Simulation summary

1. GaAgNiMn (P4mm, No. 99), (110) face, 6.1 Å thick film: DFT (PBE) magnetic moment per atom 0.96 Bohr magnetons per atom
2. BiSb3Se4Te2 (Pm), sheet, 1 layer: PBE+D3(BJ) cleaving energy 0.41 J/m2
3. RuFeNiAl (F-43m), Pt substituting for Ru, 1 in 8: DFT (PBE) (remark: doubtful: the average over energy may be far from the value at the Fermi level itself, and can even change the other way) spin polarization around the Fermi energy -47.31 %
4. ordered Ge$_{0.25}$Si$_{0.75}$O$_2$ (Immm, No. 71), Ag incorporated on the Si sublattice (Ag$_{\mathrm{Si}}$) (site 1 of 2), 1 in every 9 substituted: DFT (r2SCAN) (remark: doubtful) calculated maximum gap around the Fermi energy 2.793 eV
5. NbSiAs (P4/nmm, No. 129): DFT (PBEsol) electronic density of states near the Fermi level (within about 0.2 eV) 0.200 states/eV per atom
6. ordered Cd$_{0.5}$Zn$_{0.5}$O (Cm, No. 8), Mn incorporated on the Zn sublattice (Mn$_{\mathrm{Zn}}$), (10$\bar{1}$0) biaxial strain ε$_∥$ = +3% (ordered-cell indexing), 25% Mn: PBEsol+U calculated energy separation between the highest filled and lowest empty states 0.000 eV
7. Zr2CSn MAX phase (P63/mmc): PET-OMAD-S (machine-learned potential) formation energy -0.90 eV/atom
8. NiPtCo$_2$Fe$_2$ (Amm2, No. 38), (010) face, 3.6 Å thick film: DFT (PBEsol) electronic density of states near the Fermi level (within about 0.2 eV) 1.369 states/eV per atom, spin polarization around the Fermi energy -69.78 %, largest on-site spin moment 2.916 μB
9. Mg2SiO4 (Fd-3m): MACE-MPA-0 (machine-learned potential) isotropic shear modulus μ (Hill approximation) 109.1 GPa, Young's modulus E in the Hill approximation 267.1 GPa, c$_{11}$ 285.6 GPa, c$_{12}$ 98.96 GPa, c$_{44}$ 121.2 GPa, ν (Hill average) 0.224 [measured: shear modulus = 120 GPa (ringwoodite, 298 K), C11 = 327 GPa (ringwoodite (γ), single crystal, Brillouin scattering), C12 = 112 GPa (γ, spinel type (ringwoodite)), C44 = 126 GPa (γ, ringwoodite, spinel, 298 K); Mg2SiO4 (Pnma): Poisson's ratio = 0.241 (295 K, Voigt-Reuss-Hill average of measured elastic constants); Mg2SiO4 (orthorhombic, Pnma): Young's modulus = 201 GPa (polycrystal, 293 K, isotropic average from single-crystal data)]
10. CsBrF (I4/mmm, No. 139), (110) face, 12.1 Å thick film: SevenNet-0 (machine-learned potential) surface energy 0.08 J/m2
11. LuYLa$_2$O$_6$ (Cm, No. 8), (010) face, 3.8 Å thick film: DFT (PBE) surface energy 0.85 J/m2
12. RuReB$_4$ (P$\bar{6}$m2, No. 187): LAK electronic density of states near the Fermi level (within about 0.4 eV) 0.179 states/eV per atom
13. In$_3$ScO$_6$ (R3, No. 146): MS2 (remark: doubtful: it includes the strain energy of another functional's geometry) formation energy -2.13 eV/atom
14. ordered In$_{0.4}$Ga$_{0.2}$Al$_{0.4}$P (R3m, No. 160), (11$\bar{2}$0) face, 8.0 Å thick film: DFT (PBE) nearest-neighbor distance averaged over all atoms 2.395 Å, height difference between the highest and lowest nuclei in the film 6.846 Å, shortest interatomic distance 2.328 Å
15. GeBi$_2$Te$_4$ (R$\bar{3}$m, No. 166): vdW-DF-C09 V/N 32.2 A^3/atom [measured: volume = 29.61 Å³/atom (diffraction)]
16. BiSb3Te6 (Pm), sheet, 2 layers: hybrid DFT (HSE06) calculated lowest direct bandgap 0.685 eV [measured: bulk BiSb3Te6 (alloy, R-3m): band gap = 0.17 eV (FTIR absorption edge)]